hybrid DFT (HSE06) predicts that orthorhombic Pd2Ga (Pnma) has a lattice constant a of 5.574 Å, a lattice constant b of 4.052 Å and a lattice constant c of 7.782 Å. As measured, it has a = 5.493, b = 4.064, c = 7.814 Å (diffraction, on the paper's own axes).
r2SCAN+D4 gives orthorhombic CsLu7S11 (Cmce) a lattice constant a of 15.204 Å, a lattice constant b of 13.318 Å and a lattice constant c of 18.734 Å. Experiment gives CsLu7S11 (Cmce) a = 15.228, b = 13.357, c = 18.777 Å (293 K, diffraction, on the paper's own axes).